{"formula": "Ga4N3F3", "sg": "C2", "xc": "HSE06@PBE", "theoretical smallest direct gap [eV]": 2.356}
{"formula": "Cd4TeS3", "sg": "P-43m", "case": "+2.4% uniaxial strain along [111], other dimensions held", "xc": "DFT-PBEsol", "theoretical band gap [eV]": 0.55}
{"formula": "rock-salt silver(I) chloride", "sg": "Fm-3m", "experimental value": "electron mass 0.43 m_e (polaron mass, cyclotron resonance)", "xc": "DFT (LDA)", "mean electron mass [electron masses]": 0.25}
{"formula": "Y6ScGaN8", "sg": "P2/m", "case": "-2.4% (001) biaxial strain", "xc": "PET-OMAD-S (machine-learned potential)", "energy relative to the unstrained cell [meV/atom]": 18.36, "mean in-plane stress, positive in tension [GPa]": -9.543}
{"formula": "vanadium disilicide", "sg": "Fddd", "xc": "PET-MAD-S 1.6 (machine-learned potential)", "lowest optical phonon at the zone centre (negative if imaginary) [cm⁻¹]": 197.4}
{"formula": "GeSi2C2", "sg": "R3m", "xc": "GFN1-xTB (tight binding)", "density of states within about 0.2 eV of the Fermi level [states/eV per atom]": 0.139}
{"formula": "ordered W0.5Mo0.5S2", "case": "ultrathin sheet, both in-plane lattice constants changed by -0.5%", "xc": "DFT-PBE", "ionization potential [eV]": 5.82}
{"formula": "cadmium hafnate", "sg": "R3c", "xc": "DFT-PBEsol", "density [g/cm³]": 8.925, "mean distance to the nearest neighbour [Å]": 2.082, "lattice constant a [Å]": 5.522, "lattice constant c [Å]": 14.33, "mean distance from the Cd site to its 3 nearest neighbours [Å]": 2.220}
{"formula": "ZnSnO2", "sg": "P4mm", "case": "external pressure of 2 GPa", "xc": "r²SCAN+rVV10", "theoretical band gap [eV]": 1.36}
{"formula": "Lu2CdS4", "sg": "Fd-3m", "case": "+1.6% (001) biaxial strain", "experimental value": "unstrained Lu2CdS4 (Fd-3m): volume 23.41 Å³/atom (diffraction)", "xc": "DFT-PBE", "volume [Å³ per atom]": 24.8}
{"formula": "Fe2AlB2 MAB phase", "experimental value": "volume 9.28 Å³/atom (diffraction)", "xc": "DFT-PBEsol", "volume [Å³ per atom]": 9.0}
{"formula": "MnFeNi6", "sg": "P4/mmm", "case": "+1.6% uniaxial strain along [001], other dimensions held", "xc": "DFT-PBE", "mean distance to the nearest neighbour [Å]": 2.514, "shortest distance from Ni to its first shell of neighbours [Å]": 2.513, "longest distance from Ni to its first shell of neighbours [Å]": 2.559}